DFT results

In the lab, LuB2 (P6/mmm) shows a density of 9.656 g/cm³ (X-ray density) and a = 3.246, c = 3.704 Å (hexagonal).
Task: estimate the DFT (PBEsol) result for AlB2-type lutetium diboride.
Answer: density ρ 10.02 g/cm³, mean nearest-neighbor separation 2.103 Å, lattice constant a 3.213 Å, unit-cell parameter c 3.646 Å and average distance from the Lu site to its 12 nearest neighbors 2.601 Å

Q: What does PET-OMat-S (machine-learned potential) give for Ag₂CuAl (P3m1)?
A: The average volume per atom is 15.8 Å³ per atom.

Measurements on Li (Im-3m) find a shear modulus of 4.3 GPa (bcc), a Young's modulus of 11.47 GPa, a C11 of 13.5 GPa (cubic, single crystal, 298 K, adiabatic), a C12 of 11.4 GPa (300 K) and a C44 of 10.8 GPa (single crystal).
Task: estimate the DFT (PBEsol) result for Li (Im-3m).
Answer: N(E) within ~0.4 eV of E_F 0.496 states/eV per atom, G_H 4.20 GPa, VRH-averaged elastic modulus E 11.45 GPa, second-order elastic constant C11 14.77 GPa, second-order elastic constant C12 13.53 GPa and second-order elastic constant C44 11.21 GPa

Task: estimate the PBEsol+D3(BJ) result for hexagonal trisodium phosphide (P6₃/mmc) ((0001) in-plane biaxial strain of -2%).
Answer: strain-induced change in total energy 4.894 meV per atom and mean in-plane stress σ_∥ (positive = tensile) -1.896 GPa

Experiment gives AlSb (F-43m) a highest zone-centre phonon of 319 cm⁻¹ (infrared reststrahlen reflectivity).
Q: What does DFT (PBEsol) give for aluminium antimonide (remark: without LO-TO splitting)?
A: The highest phonon wavenumber at q = 0 (without LO–TO splitting) is 311 cm^-1.

Task: estimate the DFT-LDA result for zinc blende boron antimonide.
Answer: average volume per atom 17.5 Å³ per atom

In experiments on unstrained AlN (P63mc), the density is 3.255 g/cm³ (ceramic, 98-99.8% purity). In experiments on unstrained AlN (wurtzite, P63mc), a = 3.111, c = 4.979 Å.
Q: What does DFT (PBEsol) give for aluminium nitride ((0001) in-plane biaxial strain of +1%)?
A: The lattice constant a is 3.146 Å, the unit-cell parameter c is 4.958 Å, the density ρ is 3.203 g/cm³, the mean nearest-neighbor separation is 1.904 Å, the distance from nitrogen to the closest atom in its first coordination shell is 1.904 Å and the first-shell N bond distance (max.) is 1.908 Å.

Task: estimate the PET-OMat-S (machine-learned potential) result for L12 LuAl₃.
Answer: average volume per atom 18.6 Å³ per atom

Measurements on BAs (zinc blende, F-43m) at ambient pressure find a highest zone-centre phonon of 697.7 cm⁻¹ (single crystal, Raman spectroscopy).
Task: estimate the DFT (PBE) result for cubic boron monoarsenide (external pressure of 6 GPa) (remark: without LO-TO splitting).
Answer: highest phonon wavenumber at q = 0 (without LO–TO splitting) 708 cm^-1

Experimentally, Mg0.5Zn0.5O (alloy, P63mc) has a band gap of 4.5 eV (film).
Task: estimate the GW (G0W0@PBE) result for ordered Mg₀.₅Zn₀.₅O (P4/mmm) (under biaxial strain of +2.4% in the (110) plane, other dimensions fixed).
Answer: calculated direct band gap 4.019 eV

Task: estimate the DFT (PBEsol) result for IrCuAl2 (P4/mmm).
Answer: second-order elastic constant C13 158.5 GPa, second-order elastic constant C33 278.5 GPa, second-order elastic constant C44 119.0 GPa, directionally averaged bare plasma frequency 6.314 eV, in-plane Drude plasma frequency 6.853 eV and Drude plasma frequency for light polarized along c 5.069 eV

As measured, unstrained GeO2 (rutile, P42/mnm) has a band gap of 4.68 eV (10 K, optical absorption).
Task: estimate the DFT (PBE) result for argutite (germanium oxide) ((001) in-plane biaxial strain of +3%).
Answer: calculated VBM–CBM gap 1.07 eV